compound; space group; case; lab value; theory; remark; result
Ir3Zn2; R-3m; (10-11) surface, 7.1 Å film; -; hybrid DFT (HSE06); doubtful: it includes the strain energy of another functional's geometry; surface energy per unit area 2.33 J m⁻²
alpha-Li₃N; -; C atom occupying a N lattice site (CN), 1/8 substitution; -; DFT (r2SCAN); -; energy of substitution 3.95 eV
LaAu₁₀Ag₂; P-1; -; -; SOGGA; -; DOS near E_F (about ±0.4 eV) 0.305 states/eV per atom
MgNiSn₂; Cmmm; (100) surface, slab thickness = 4.6 Å; -; hybrid DFT (HSE06); doubtful: it includes the strain energy of another functional's geometry; surface energy per unit area 0.84 J m⁻²
Pd₁₄ZnAs; Amm2; neutral missing Pd atom (VPd) (site 5 of 7), 32-atom supercell, referenced to the pure elements; -; r2SCAN+rVV10; -; E_f 1.37 eV
La₃GeN; -; (100)-oriented slab, thickness ≈ 10 Å, indices referred to the ordered cell, Lu substituted for the outermost La; -; DFT (PBEsol); -; "nearest-neighbor distance averaged over all atoms 2.495 Å; distance between the outermost atomic planes 8.870 Å; nearest-neighbor distance between a substituted site and the rest of the film 2.081 Å"
TiVMn2S8; P-1; -; -; r2SCAN+rVV10; -; mean nearest-neighbour (NN) distance of vanadium for a coordination number of 6 2.368 Å
Sr₂Ir₄InSb₃; C222; Ge atom occupying a Sb lattice site (GeSb) (4-fold site), 1/9 substitution; -; SOGGA11; doubtful: it includes the strain energy of another functional's geometry; energy of substitution 0.23 eV
PtAg₅; P4/mmm; neutral missing Ag atom (VAg) (site 3 of 3), 24-atom host supercell, Pt-rich regime; -; DFT (PBEsol); -; E_f 1.28 eV
antiperovskite Ba₃SnO; -; -; volume = 32.34 Å³/atom (diffraction); AM05; -; volume per atom 32.0 Å³/atom
In₃GaAl₃P₇; Cm; neutral missing P atom (VP) (site 1 of 7), 42-atom supercell; -; GAM; -; highest spin magnetic moment among all atomic sites 0.075 μB
ZrTi₂GeO₈; Cmm2; (010) surface, slab thickness = 9.9 Å; -; HISS; -; calculated lowest direct bandgap 3.403 eV
TaPtZn₂; P4mm; Mn atom occupying a Ta lattice site (MnTa), 1/8 substitution; -; MACE-MPA-0 (machine-learned potential); -; energy of substitution 0.50 eV
CsSrBiBr6; P312; neutral Br vacancy, 27-atom cell, from the pure elements; -; DFT (PBEsol); -; E_f 2.74 eV
V₃Au₂; I4/mmm; neutral missing Au atom (Va_{Au}), 25-atom host supercell, Au-rich regime; -; PET-OMat-S (machine-learned potential); -; E_f 1.30 eV
CaPd₆In₆; C2/m; neutral Ca antisite on the In site (CaIn) (6-fold site), 26-atom supercell, referenced to the pure elements; -; rev-vdW-DF2; doubtful: it includes the strain energy of another functional's geometry; E_f 0.02 eV
SbAt₃; R-3; free-standing 2D crystal, 3L; -; HSE06+D3(BJ); -; VBM depth below vacuum 6.10 eV
Y3AuZn2; P-3m1; -; -; r2SCAN+SOC; -; DOS near E_F (about ±0.2 eV) 0.621 states/eV per atom
Sb₂O₃; P2₁/c; -; -; DFT (PBEsol); -; electron band mass 0.86 m₀
KLaSSe; R3m; -; -; DFT (PBEsol); -; Debye characteristic temperature from elastic data 249.2 K
PdNi₅; P-6m2; -; -; HISS; -; calculated bandgap 0.00 eV
Lu8CNO6; Fm-3m; -; -; hybrid DFT (HSE06); -; "DOS near E_F (about ±0.4 eV) 0.225 states/eV per atom; polycrystalline shear modulus in the Voigt-Reuss-Hill approximation 116.5 GPa; Young's modulus (Voigt–Reuss–Hill average) 282.6 GPa; frequency of the highest optical mode at Γ in the computed cell 547.5 cm^-1; ΔH_mix relative to Lu₄NO₃ (Pm-3m) and Lu₄CO₃ (Pm-3m) -4.231 meV atom⁻¹; ν_VRH 0.213"
Zr6BSb2; P-62m; -; -; vdW-DF-C09; -; DOS near E_F (about ±0.4 eV) 0.495 states/eV per atom
ordered Hf₀.₁₂₅Zr₀.₈₇₅Si; Cm; -; -; DFT (PBEsol); -; volume per atom 17.2 Å³/atom
Ga₆Ge₅; R-3c; Al atom occupying a Ga lattice site (AlGa), 1/36 substitution; -; hybrid DFT (HSE06); doubtful: it includes the strain energy of another functional's geometry; energy of substitution -0.07 eV
Sc3FeIn3Ge2; P31m; neutral In-on-Sc antisite, 27-atom cell; -; DFT (r2SCAN); -; "average displacement of first-nearest-neighbor atoms away from the defect site 0.036 Å; largest host-atom relaxation distance 0.076 Å"
YLu₅Ru₄Ni₂; I4/mmm; -; -; DFT (r2SCAN); -; "aggregate shear-wave velocity V_S 2.228 km/s; Debye characteristic temperature from elastic data 281.6 K"
K₂PbCr₂O₈; R-3m; neutral Pb antisite on the Cr site (PbCr), 26-atom supercell; -; hybrid DFT (HSE06); doubtful: the cell's symmetry or starting geometry may have kept it from a lower structure; "calculated largest E_g near the Fermi energy 1.798 eV; calculated E_LUMO − E_HOMO 0.000 eV"
Zr₃Ti₃Ge₂P; P-62m; neutral missing Ti atom (VTi), 27-atom supercell; -; SOGGA11; -; DOS near E_F (about ±0.4 eV) 0.747 states/eV per atom
pentavanadium octasulfide (V5S8); C2/m, No. 12; substitutional Re on the S site (site 1 of 3), 1 in 16; -; DFT (r2SCAN); doubtful; "lattice parameter a 11.18 Å; b-axis lattice constant 7.018 Å; c-axis length 7.921 Å; average nearest-neighbor distance at the 4-coordinate dopant site 2.438 Å; change in average atomic volume 1.660 %"
Sr5Pd2Sn; Fmmm; neutral Sn-on-Pd antisite, 32-atom cell; -; DFT (r2SCAN); -; DOS near E_F (about ±0.4 eV) 0.520 states/eV per atom
La₂InGaO₆; C2/m; -; -; rVV10; doubtful: it includes the strain energy of another functional's geometry; formation energy -2.75 eV per atom